Calculated properties

Compound & Symmetry & System & experiment & Theory & Remark & Result \\
\hline
MgZr2Al & P4/mmm & neutral Zr vacancy, 36-atom cell, from the pure elements & - & r2SCAN+rVV10 & - & formation energy 2.22 eV \\
SnInPt$_2$Ba & P$\bar{1}$ & point defect $\mathrm{Sn_{In}}^{0}$, 30-atom cell & - & HSE06 & - & average DOS within approximately ±0.4 eV of the Fermi level 0.444 states/eV per atom \\
Ag$_2$H$_2$F$_5$ & Immm & - & - & r²SCAN & - & a-axis length 3.480 Å; b 4.920 Å; unit-cell edge length c 14.00 Å; crystallographic density D$_x$ 4.332 g/cm^3; average distance from each atom to its closest neighbor 1.491 Å; shortest interatomic contact 1.010 Å \\
CaScCuSe3 & P21/m & (010) surface, 7.7 Å film & - & optB88-vdW & doubtful: it includes the strain energy of another functional's geometry & surface energy σ 0.89 J/m^2 \\
Ag$_7$Pd$_2$ & P$\bar{6}$2m & - & - & PET-OMAD-S (machine-learned potential) & - & Hill-averaged shear modulus G$_H$ 31.93 GPa; Hill Young's modulus E$_H$ 88.33 GPa; elastic stiffness coefficient c$_{11}$ 191.2 GPa; elastic stiffness coefficient c$_{12}$ 109.6 GPa; elastic stiffness coefficient c$_{13}$ 81.93 GPa; elastic stiffness coefficient c$_{33}$ 204.2 GPa \\
A-type Y$_2$O$_3$ & - & point defect $\mathrm{Nb_{Y}}$, 1 in 18 & - & PBEsol & - & total spin moment m$_s$ of the cell 2 μB; max. atomic spin moment m$_s$ 1.038 μB \\
ZrIn$_2$F$_6$ & C2/m & (010) surface plane, 3.9 Å film & - & HSE06 & - & computed direct band gap 4.834 eV \\
AlCuSe$_2$ & R3m & - & AlCuSe2 (I-42d): volume = 21.54 Å³/atom (diffraction) & MACE-MPA-0 (machine-learned potential) & - & volume per atom 22.4 A^3/atom \\
SnSi2Ge3 & C2/m & - & - & HSE06 & - & computed direct band gap 0.453 eV; hole effective mass (harmonic mean over directions) 0.119 m0 \\
SnZnO2 & P-1 & neutral Sn interstitial, 32-atom cell, from the pure elements & - & PET-OMAD-S (machine-learned potential) & - & formation energy 2.10 eV \\
W$_3$V$_3$N$_4$ & P4mm & (110) surface plane, 8.2 Å film & - & rev-vdW-DF2 & - & average DOS within approximately ±0.2 eV of the Fermi level 0.677 states/eV per atom \\
ordered GaP$_{0.6}$Sb$_{0.4}$ & Imm2 & - & - & HSE06 & - & computed width of the largest electronic gap close to E$_F$ 0.921 eV; computed energy gap between occupied and unoccupied states 0.921 eV \\
filled skutterudite Fe$_4$BaSb$_{12}$ & - & point defect $\mathrm{Sb_{Fe}}^{0}$, 34-atom cell, from the pure elements & - & TM & doubtful: it includes the strain energy of another functional's geometry & formation energy 0.87 eV \\
WRuB4 & P-6m2 & (11-20) surface, 8.7 Å film & - & PBEsol & - & WF 4.84 eV \\
ScPd9Ag2 & P4/mmm & Cu substituting for Ag, 1 in 8 & - & r²SCAN & - & substitution energy E$_{sub}$ -0.01 eV \\
GaLaSe$_2$ & Pmn2$_1$ & point defect $\mathrm{V_{La}}^{0}$, 32-atom cell, from the pure elements & - & TM & doubtful: it includes the strain energy of another functional's geometry & formation energy 6.20 eV \\
InCu$_6$Ag & P$\bar{6}$m2 & point defect $\mathrm{O_{i}}^{0}$, 24-atom cell & - & BEEF-vdW & - & average DOS within approximately ±0.4 eV of the Fermi level 0.267 states/eV per atom \\
SnFe$_2$Sr$_3$O$_9$ & P$\bar{3}$ & - & - & PBEsol+DMFT & - & maximum long-time d-shell magnetic moment in the paramagnetic phase 3.806 μB; max. d-shell μ$_{inst}$ 3.960 μB \\
SrB$_2$C$_2$ & P4/mbm & (100) surface plane, 5.4 Å film & - & HSE06 & - & IP 4.59 eV \\
GaInZn$_2$Sr & I4mm & (100) surface plane, 8.8 Å film & - & r²SCAN & - & average DOS within approximately ±0.2 eV of the Fermi level 0.435 states/eV per atom \\
BaLi$_2$SiSSe$_3$ & Cm & point defect $\mathrm{Br_{Se}}$ (site 1 of 2), 1 in 12 & - & r²SCAN & - & substitution energy E$_{sub}$ 1.01 eV \\
ordered In$_{0.25}$Ga$_{0.75}$Se & Pmm2 & point defect $\mathrm{I_{Se}}$ (site 2 of 4), 1 in 16 & - & PET-OMat-S+D3(BJ) (machine-learned potential) & - & substitution energy E$_{sub}$ 0.59 eV \\
CoMoTiHf & F$\bar{4}$3m & point defect $\mathrm{Mo_{Hf}}^{0}$, 32-atom cell, from the pure elements & - & HSE06 & doubtful: it includes the strain energy of another functional's geometry & formation energy 0.15 eV \\
NbHf$_5$N$_6$ & P$\bar{6}$m2 & point defect $\mathrm{H_{i}}^{0}$, 48-atom cell & - & PBEsol & - & average DOS within approximately ±0.4 eV of the Fermi level 0.245 states/eV per atom \\